Simulation summary

At the DFT-PBE level, an YSc2AlN4(010) slab (space group C2/m) (6.4 Å film) shows a calculated direct gap Eg,dir of 0.963 eV.
According to PBEsol+D3(BJ), a chalcopyrite silver aluminum sulfide(110) slab (space group I-42d) (6.0 Å film) has a calculated direct gap Eg,dir of 1.894 eV. In the lab, bulk AgAlS2 (I-42d) shows a band gap of 3.13 eV (single crystal, room-temperature gap).
At the DFT-PBE level, an InGa2As3(010) slab (space group Cmc21) (3.5 Å film) shows a calculated direct gap Eg,dir of 1.792 eV.
According to DFT-PBEsol, an alpha-LiSiNO(100) slab (7.9 Å film) has a calculated direct gap Eg,dir of 3.505 eV.